Q: What does PBE+U give for orthorhombic Li3BiO4 (Pmn21)?
A: The calculated energy gap is 1.38 eV.

Task: estimate the hybrid DFT (HSE06) result for rhombohedral ordered In0.5Ga0.5P0.75As0.25 (R3m).
Answer: calculated energy gap 1.06 eV

Q: What does DFT (LDA) give for monoclinic Hf3IrSi4 (Pm)?
A: The calculated energy gap is 0.00 eV.

Task: estimate the LAK result for Rb2HgF4 (I4/mmm) (at 2 GPa).
Answer: calculated energy gap 2.30 eV

Task: estimate the PBE0 result for monoclinic Ga2TiO5 (C2/c) (+1.6% uniaxial strain along [010], other dimensions held).
Answer: calculated energy gap 4.63 eV

Q: What does hybrid DFT (HSE06) give for wurtzite InAs (P63mc)?
A: The calculated energy gap is 0.19 eV.
Experimentally, InAs (wurtzite, P63mc) has a band gap of 0.44 eV (nanostructure, 300 K, polarized photocurrent spectroscopy).

Q: What does B3LYP give for Cs2S (P63/mmc)?
A: The calculated energy gap is 3.89 eV.

Q: What does DFT (PBE) give for hexagonal VNbC2 (P-6m2) (at 15 GPa)?
A: The calculated energy gap is 0.00 eV.

Q: What does DFT (PBEsol) give for hexagonal diamond silicon (+0.5% uniaxial strain along [1-100])?
A: The calculated energy gap is 0.24 eV.
Experimentally, unstrained Si (4-layer polytype, P63/mmc) has a band gap of 1.2 eV (optical transmission).

Task: estimate the HSEsol result for monoclinic ordered Si0.25Ge0.75 (Cm).
Answer: calculated energy gap 1.02 eV

Task: estimate the HSEsol result for rhombohedral K3Cu3As2 (R-3m) (-1.5% biaxial strain in the (0001) plane).
Answer: calculated energy gap 2.05 eV

Task: estimate the LDA (VWN) result for tausonite (strontium titanate) (+1.5% shear strain between [110] and [001]).
Answer: calculated energy gap 1.75 eV
When SrTiO3 (Pm-3m) is measured, the band gap is 3.26 eV (an indirect gap, at a low temperature, by optical absorption, on a single crystal).